{"compound": "α-silver aluminium oxide", "method": "r2SCAN meta-GGA", "lattice parameter along the a axis [Å]": 2.879, "cell parameter along the c axis [Å]": 18.38, "ρ [g/cm^3]": 6.299, "⟨dNN⟩ [Å]": 1.965, "mean bond length at the Al site for 6-fold coordination [Å]": 1.917, "measured": "a = 2.887, c = 18.316 Å (3-layer polytype, powder XRD)"}